Calculations on Y3NiAl3Ge2 (P-62m) with anisotropic Eliashberg theory in r2SCAN yield an anisotropic Eliashberg Tc with the r2SCAN functional (incl. SOC correction, if any) of 0.5 K. Calculations on karrooite (Ti2MgO5) with r2SCAN meta-GGA yield a ΔH_f of -3.29 eV per atom. As measured, Ti2MgO5 (Cmcm) has a formation enthalpy of -2509 kJ/mol (298 K, NIST-JANAF thermochemical tables).